With SCAN0, we obtain for ramsdellite TiO2 (space group Pnma) (+1.2% uniaxial strain along [001]) a calculated energy gap of 5.20 eV. When unstrained TiO2 (anatase, I41/amd) is measured, the band gap is 3.2 eV. With revTPSS, we obtain for Zn3Hg2S4Se (space group I-4m2) an electron effective mass m* of 0.08 m0. Calculations on YB2C (space group Pmma) with PET-OMat-S (machine-learned potential) yield a G_VRH of 124.4 GPa, an aggregate Young's modulus Y (VRH) of 296.6 GPa, a νH of 0.192, a longitudinal acoustic velocity (polycrystalline average) of 8.466 km s⁻¹, a polycrystalline transverse sound velocity of 5.227 km s⁻¹ and a Debye temperature from elastic constants of 767.8 K. With r2SCAN, we obtain for Nb2Ni (space group I4/mcm) a mean atomic volume of 15.6 Å^3/atom. Calculations on AgHgSI (space group Pmma) (+2.4% biaxial strain in the (001) plane) with WC yield an electron effective mass m* of 0.23 m0. Calculations on Si3As4 (space group P-43m) with PBEsol (remark: doubtful: the gap is so narrow that the bands may be inverted) yield an electron effective mass m* of 0.27 m0. With LDA, we obtain for Rb2O8IBr (space group I-4m2) a mean atomic volume of 17.1 Å^3/atom. With HISS+SOC, we obtain for GaSiGe2C3N (space group Pm) a mean atomic volume of 11.1 Å^3/atom.